DFT results

Within MACE-MPA-0 (machine-learned potential), In2Ba2O5 in Ima2, No. 46 is found to have a mean atomic volume of 17.8 Å^3/atom. Measurements on it find a volume of 16.97 Å³/atom (diffraction).
Within HSE06, PbMgP2 in I-42d, No. 122 (uniaxial [001] strain of +0.8%) is found to have a mean atomic volume of 26.3 Å^3/atom.
Within LDA, Sr2ZnPBi in P2_1/m, No. 11 is found to have a mean atomic volume of 28.9 Å^3/atom.
rock-salt CaO in Fm-3m, No. 225 was studied in HSE12, where its mean atomic volume equals 13.7 Å^3/atom. In experiments on it, the volume is 13.94 Å³/atom (298 K, diffraction).
TaRh6Al5 in Cmmm was studied in PBEsol, where its mean atomic volume equals 13.7 Å^3/atom.
WCl3Br in C2/m, No. 12 (under an applied pressure of 1.5 GPa) was studied in vdW-DF-C09, where its mean atomic volume equals 21.9 Å^3/atom.
VUC2 in Pnma, No. 62 (uniaxial [001] strain of +1.5%) was studied in r2SCAN, where its mean atomic volume equals 12.0 Å^3/atom.
Within HSE06, Ga4InP3Sb2 in Imm2, No. 44 (uniaxial [001] strain of +1.6%) is found to have a mean atomic volume of 24.7 Å^3/atom.
Within r2SCAN, In2Ir in Fddd, No. 70 (uniaxial [100] strain of -1.5%) is found to have a mean atomic volume of 19.9 Å^3/atom.
Mo2WVSe8 in Imm2, No. 44 was studied in r2SCAN+D3(BJ), where its mean atomic volume equals 20.3 Å^3/atom.
Within PBEsol, GaCuPtSc in F-43m, No. 216 is found to have a mean atomic volume of 15.1 Å^3/atom.
Within PBEsol, Ca4N2Se in Cmcm, No. 63 (under an applied pressure of 15 GPa) is found to have a mean atomic volume of 16.5 Å^3/atom.